Calculated properties

compound, space group, system, experimental value, theory, remark, volume [Å³ per atom]
trigonal Se5 Te1 Ti3, P3m1, -, -, r2SCAN+D3(BJ), -, 23
tetragonal Ge1 Si3, P-4m2, ε_biax = +2% in the (100) plane, -, GFN1-xTB (tight binding), -, 23
cubic Ni2 Pt1 Sn1, Fm-3m, -, -, PBEsol, -, 14
orthorhombic NiAl (nickel monoaluminide), Amm2, initial symmetry Pm, NiAl (Pm-3m): volume = 11.96 Å³/atom (diffraction), PET-OMat-S (machine-learned potential), -, 12
FeCoB, Cm, -1.6% uniaxial strain along [010], -, PBEsol, -, 8
triclinic Br10 Co1 Y6, P-1, "ε_[100] = -1%, uniaxial", -, PBEsol, "doubtful: the cells may differ in a second way, such as a distortion that only some of them made, so their differences needn't come from the stated change", 30
D023 HfAl3, I4/mmm, at 2.5 GPa, -, PET-OMAD-S (machine-learned potential), -, 16
orthorhombic Al1 Ga1 N1 P1, Pmm2, ε_biax = -1% in the (001) plane, -, PET-MAD-S 1.6 (machine-learned potential), -, 15
α-aluminum fluoride, R-3c, under an applied pressure of 2 GPa, AlF3 (R-3c) at ambient pressure: volume = 10.90 Å³/atom (diffraction), PBE, -, 11
MgZn2O3, I-4m2, +0.5% biaxial strain in the (100) plane, -, PET-MAD-S 1.6 (machine-learned potential), -, 12
cubic Sb2 Sn3, Pn-3m, ε_biax = +1% in the (001) plane, -, PBE, -, 38
cubic BAs (boron arsenide), Fm-3m, -, BAs (F-43m): volume = 13.63 Å³/atom (diffraction), MACE-MPA-0 (machine-learned potential), -, 13
orthorhombic Co1 Mn3 Ni2 P3, Amm2, -, -, PET-OMat-S (machine-learned potential), -, 11
rhombohedral Mo1 Re1 S4, R3m, -, -, PBE+D3(BJ), -, 17
rhombohedral antimony selenide, R-3m, -, Sb2Se3 (Pnma): volume = 26.92 Å³/atom (diffraction), r2SCAN+D4, -, 27
rhombohedral As3 Ga2 In3 P2, R3m, under an applied pressure of 1 GPa, -, PET-MAD-S 1.6 (machine-learned potential), -, 25